cubic CsPbCl3 (Pm-3m); PET-OMat-S (machine-learned potential); shear modulus (VRH average): 9.38 GPa; Hill-averaged Young's modulus: 24.63 GPa; elastic modulus C11: 48.99 GPa; elastic modulus C12: 8.39 GPa; elastic modulus C44: 5.27 GPa; polycrystalline Poisson's ratio ν (Hill average): 0.313 [measured: shear modulus = 5.67 GPa (cubic perovskite, 323 K, Hill average of single-crystal constants, pulse ultrasonic elastic constants), C44 = 5.04 GPa (by ultrasound), Poisson's ratio = 0.373 (cubic perovskite, 323 K, Hill average of single-crystal constants, pulse ultrasonic elastic constants)]
WB4 (Immm); MACE-MPA-0 (machine-learned potential); shear modulus (VRH average): 193.1 GPa; Hill-averaged Young's modulus: 465.4 GPa; ω_max(Γ) of the simulation cell: 819.1 1/cm; polycrystalline Poisson's ratio ν (Hill average): 0.205; aggregate compressional wave velocity V_P: 7.722 km/s; isotropic aggregate V_S: 4.705 km/s
LiAlTe2 (R-3m); SevenNet-l3i5 (machine-learned potential); shear modulus (VRH average): 17.68 GPa; Hill-averaged Young's modulus: 45.64 GPa; elastic modulus C11: 66.75 GPa; elastic modulus C12: 25.89 GPa; elastic modulus C13: 20.42 GPa; elastic modulus C33: 61.35 GPa
PtIn4 (Im-3m); SevenNet-0 (machine-learned potential); shear modulus (VRH average): 8.18 GPa; Hill-averaged Young's modulus: 23.59 GPa; elastic modulus C11: 79.30 GPa; elastic modulus C12: 62.97 GPa; elastic modulus C44: 8.19 GPa; polycrystalline Poisson's ratio ν (Hill average): 0.443
SrZrO3 (Pm-3m), P = 5 GPa; DFT (r2SCAN); shear modulus (VRH average): 104.0 GPa; Hill-averaged Young's modulus: 263.3 GPa; elastic modulus C11: 385.4 GPa; elastic modulus C12: 88.77 GPa; elastic modulus C44: 81.73 GPa [measured: SrZrO3 (perovskite, Pnma) at ambient pressure: Young's modulus = 170 GPa]
TiAs (Fm-3m); PET-OMat-S (machine-learned potential); shear modulus (VRH average): 49.92 GPa; Hill-averaged Young's modulus: 130.9 GPa; energy relative to the P63/mmc phase: 95.89 meV atom⁻¹; polycrystalline Poisson's ratio ν (Hill average): 0.311; aggregate compressional wave velocity V_P: 5.593 km/s; isotropic aggregate V_S: 2.928 km/s
wurtzite CdTe (P63mc); AM05; shear modulus (VRH average): 12.55 GPa; Hill-averaged Young's modulus: 33.73 GPa; elastic modulus C11: 54.85 GPa; elastic modulus C12: 29.67 GPa; elastic modulus C13: 23.79 GPa [measured: CdTe (F-43m): shear modulus = 14 GPa (polycrystal, 298 K); CdTe (zincblende, F-43m): Young's modulus = 37 GPa]
KLiSbNbO6 (R3); SevenNet-l3i5+D3(BJ) (machine-learned potential); shear modulus (VRH average): 76.44 GPa; Hill-averaged Young's modulus: 190.2 GPa; elastic modulus C11: 223.5 GPa; elastic modulus C12: 53.66 GPa; elastic modulus C13: 81.85 GPa; elastic modulus C33: 239.0 GPa